Calculated properties

GeSi2 [C2/m]
functional: GFN1-xTB (tight binding)
calculated lowest direct bandgap: 0.329 eV

Cd2HgO3 [Cm]
functional: mBJ
calculated lowest direct bandgap: 0.710 eV

GeSi2N4 [Imma], +1.6% biaxial strain in the (001) plane
functional: r²SCAN
calculated lowest direct bandgap: 2.426 eV

HfZrPb2O6 [P4mm]
functional: GGA-PBEsol
calculated lowest direct bandgap: 2.577 eV

TaSbO5 [Amm2]
functional: GW (G0W0@PBE)
calculated lowest direct bandgap: 3.549 eV

AlGaPAs [Pmm2], -1.6% uniaxial strain along [010]
functional: GGA-PBEsol
calculated lowest direct bandgap: 1.193 eV

ZnCd2MgS4 [P3m1], -3.6% uniaxial strain along [11-20], other dimensions held
functional: GGA-PBEsol
calculated lowest direct bandgap: 1.499 eV

K3HI2 [P4/mmm], on the lattice of Rb3HI2
functional: PBE+D3
calculated lowest direct bandgap: 3.382 eV

TiPtSi [F-43m], on the lattice of TiNiSi
functional: WC
calculated lowest direct bandgap: 1.693 eV

α-germanium telluride [R3m], +2.25% biaxial strain in the (0001) plane
functional: HSE06@PBE
calculated lowest direct bandgap: 1.034 eV

Pb2SSe [P4/nmm], +1.5% biaxial strain in the (001) plane
functional: HSE06
calculated lowest direct bandgap: 0.945 eV
experimental value: unstrained PbS0.5Se0.5 (alloy, Fm-3m): band gap = 0.33 eV (300 K)

Ga5As4Sb [Cm], +4.5% uniaxial strain along [010], other dimensions held
functional: PBE+D3
remark: doubtful: the gap is so narrow that the bands may be crossed or inverted
calculated lowest direct bandgap: 0.055 eV

bismuth antimonate [Cmmm], -1.6% biaxial strain in the (001) plane
functional: HSE06@PBE
calculated lowest direct bandgap: 2.825 eV

Ti2SnO6 [C222]
functional: PBE+U
calculated lowest direct bandgap: 3.277 eV

KLiNb2O6 [C2], +2.4% biaxial strain in the (001) plane
functional: GGA-PBEsol
calculated lowest direct bandgap: 3.366 eV

Sn3SiSe8 [P-3m1]
functional: GLLB-SC
calculated lowest direct bandgap: 1.274 eV

SnSi7C8 [R3m]
functional: GFN1-xTB (tight binding)
calculated lowest direct bandgap: 2.353 eV

indium monoselenide, freestanding sheet, -0.8% uniaxial strain in its plane, at right angles to a shortest lattice vector
functional: GGA-PBE
calculated lowest direct bandgap: 1.482 eV

CdMgSe2 [R3m], +0.5% biaxial strain in the (10-10) plane
functional: r²SCAN
calculated lowest direct bandgap: 1.820 eV

hafnium titanate [I-4m2], +1% uniaxial strain along [001]
functional: HSE06
calculated lowest direct bandgap: 4.015 eV

zincite (zinc oxide), +3% biaxial strain in the (0001) plane
functional: GW (G0W0@PBE)
calculated lowest direct bandgap: 2.031 eV
experimental value: unstrained ZnO (wurtzite, P63mc): band gap = 3.37 eV (bulk)

Li5PS4Cl2 [Amm2], -0.75% uniaxial strain along [010]
functional: HSE06
calculated lowest direct bandgap: 4.018 eV

wurtzite GaSb [P63mc]
functional: GGA-PBE
remark: doubtful: the gap is so narrow that the bands may be crossed or inverted
calculated lowest direct bandgap: 0.113 eV
experimental value: GaSb (P63mc): band gap = 0.84 eV (nanostructure, monochromated valence EELS onset)

NbTaO5 [P2_1/m], -4.5% biaxial strain in the (001) plane
functional: PBE0@PBE
calculated lowest direct bandgap: 4.895 eV